[GGA-PBEsol] cubic Rb2S: V/N = 38 Å³ per atom; vs measured: volume = 37.31 Å³/atom (diffraction)